{"compound": "scotlandite (lead sulfite)", "system": "+0.75% isotropic strain within the (010) plane", "method": "GGA-PBEsol", "distance from oxygen to the furthest atom in its first coordination sphere [angstrom]": 1.547, "out-of-plane strain normal to (010) [%]": -0.544}
{"compound": "GaBP2", "space_group": "P-4m2", "system": "at the lattice parameters of InBP2", "method": "GGA-PBEsol", "remark": "without LO-TO splitting", "top zone-centre optical mode [1/cm]": 595}
{"compound": "cubic perovskite CaHfO3", "space_group": "Pm-3m", "method": "r²SCAN", "volume [Å3/atom]": 13}
{"compound": "Hf4ZrN5", "space_group": "I4/m", "system": "-0.8% isotropic strain within the (001) plane", "method": "GGA-PBEsol", "electronic DOS in a window of about ±0.2 eV centered on the Fermi energy [states/eV per atom]": 0.296, "E_strain [meV per atom]": 3.395, "average of the two in-plane principal stresses (tension taken as positive) [GPa]": -5.985}
{"compound": "Zr2GeSiO8", "space_group": "I-4", "system": "under uniaxial strain of +1.2% in the [110] direction", "method": "HSE06@PBE", "calculated lowest direct band-gap energy E_dir [eV]": 6.120}
{"compound": "Sc3RuC4", "space_group": "Immm", "system": "-3% isotropic strain within the (001) plane", "method": "GGA-PBEsol", "a-axis length [angstrom]": 3.184, "b-axis length [angstrom]": 4.331, "c-axis lattice parameter [angstrom]": 12.49, "calculated density [g/cc]": 5.476, "mean nearest-neighbour distance [angstrom]": 1.848, "d_min(C–first shell) [angstrom]": 1.412, "lab value": "Sc3RuC4 (Immm): a = 3.311, b = 4.489, c = 12.385 Å (293 K, X-ray diffraction, on the paper's own axes)"}
{"compound": "Cs2AgYCl6", "space_group": "Fm-3m", "system": "+1% isotropic strain within the (001) plane", "method": "GGA-PBEsol", "total (electronic + ionic) dielectric constant": 12}
{"compound": "Sb2Ga3P5", "space_group": "I-4m2", "method": "PET-OMat-S (machine-learned potential)", "remark": "without LO-TO splitting", "top zone-centre optical mode [1/cm]": 349}
{"compound": "PbHg2ZnTe4", "space_group": "Pmm2", "system": "+1% isotropic strain within the (001) plane", "method": "HSE", "calculated band gap E_g [eV]": 0.7}
{"compound": "SnAl2", "space_group": "Immm", "system": "at a pressure of 4 GPa", "method": "GGA-PBE", "distance from tin to the furthest atom in its first coordination sphere [angstrom]": 3.149, "ΔV/V [%]": -6.119}
{"compound": "La4Zr3O12", "space_group": "R-3", "system": "+1% isotropic strain within the (0001) plane", "method": "MACE-MPA-0 (machine-learned potential)", "volume [Å3/atom]": 14}
{"compound": "MgZnS2", "space_group": "Cm", "system": "+2.4% isotropic strain within the (001) plane", "method": "GGA-PBE", "volume [Å3/atom]": 22}
{"compound": "SiGe5N8", "space_group": "Pm", "method": "CHGNet 0.3.0 (machine-learned potential)", "volume [Å3/atom]": 12}
{"compound": "In6Se5S", "system": "sheet, -2% uniaxial strain along a shortest lattice vector", "method": "r2SCAN+D3(BJ)", "E_strain [meV per atom]": 2.463, "uniaxial stress (tension positive) [N/m]": -1.166}
{"compound": "Be2RuPt", "space_group": "P4/mmm", "system": "at a pressure of 8 GPa", "method": "PW91", "remark": "without LO-TO splitting", "top zone-centre optical mode [1/cm]": 501}
{"compound": "Ga5Al5C6As2", "space_group": "P3m1", "method": "MACE-MPA-0 (machine-learned potential)", "lowest q = 0 optical phonon frequency ν_opt (minus sign if imaginary) [1/cm]": 29.08}
{"compound": "EuGaO3", "space_group": "C2/m", "system": "+0.8% uniaxial strain along [100]", "method": "GGA-PBEsol", "electronic DOS in a window of about ±0.2 eV centered on the Fermi energy [states/eV per atom]": 0.878, "spin polarization near E_F [%]": 100, "max. atomic spin moment m_s [Bohr magnetons]": 5.968, "E_strain [meV per atom]": 0.316, "axial stress under uniaxial loading (tensile positive) [GPa]": 0.954}
{"compound": "Na2LiScF6", "space_group": "Fm-3m", "method": "GGA-PBEsol", "volume [Å3/atom]": 12}
{"compound": "Sc2BiAlO6", "space_group": "P-6m2", "method": "SevenNet-l3i5+D3(BJ) (machine-learned potential)", "single-crystal elastic constant C11 [GPa]": 188.1, "single-crystal elastic constant C12 [GPa]": 191.0, "single-crystal elastic constant C13 [GPa]": 89.80, "single-crystal elastic constant C33 [GPa]": 201.8, "single-crystal elastic constant C44 [GPa]": 47.97}
{"compound": "Ba6Y2Cr4O15", "space_group": "C2", "method": "r²SCAN", "max. atomic spin moment m_s [Bohr magnetons]": 2.780}
{"compound": "Co2Ag3Cu", "space_group": "P2/m", "system": "at a pressure of 3 GPa", "method": "MACE-MPA-0 (machine-learned potential)", "volume [Å3/atom]": 15}
{"compound": "ScNbB4", "space_group": "Pmmm", "method": "GGA-PBE", "formation energy from the elements [eV per atom]": -0.9}
{"compound": "InGaSSe", "space_group": "Pm", "method": "PBE0@PBE", "calculated band gap E_g [eV]": 2.1}
{"compound": "TiNbGe4", "space_group": "F222", "method": "GGA-PBEsol", "volume [Å3/atom]": 16}